Computed values

- CuAu-I Al0.5Ga0.5As: GGA-PBEsol bulk modulus B_0 72 GPa
- zincblende CuCl in F-43m: GGA-PBEsol bulk modulus B_0 62 GPa [experimental value: bulk modulus = 39.3 GPa (sphalerite)]
- triclinic Li4H4SeSO10 in P1: MACE-MPA-0 (machine-learned potential) bulk modulus B_0 32 GPa
- AuCuIn8 in C222: PET-MAD-S 1.6 (machine-learned potential) bulk modulus B_0 53 GPa
- hexagonal Co3Ti3SiGe2 in P-6: PET-OMat-S (machine-learned potential) bulk modulus B_0 168 GPa
- Cd5S2Se2Te in I-4m2: Stillinger-Weber (force field) bulk modulus B_0 53 GPa
- rocksalt AlN: PET-MAD-S 1.6 (machine-learned potential) bulk modulus B_0 230 GPa [experimental value: bulk modulus = 304 GPa (shock compression equation of state)]
- normal spinel Mg2SnO4 in Fd-3m: GGA-PBEsol bulk modulus B_0 152 GPa
- monoclinic PtSn2ZrSe8 in P2/m: PET-MAD-S 1.6+D3(BJ) (machine-learned potential) bulk modulus B_0 34 GPa
- tetragonal W3Nb5C8 in I4/mmm: PET-OMat-S (machine-learned potential) bulk modulus B_0 315 GPa
- orthorhombic ordered CeSi0.5Ge0.5 in Pmn2_1: MACE-MPA-0 (machine-learned potential) bulk modulus B_0 62 GPa
- RuNiCu in I4mm: MACE-MPA-0 (machine-learned potential) bulk modulus B_0 193 GPa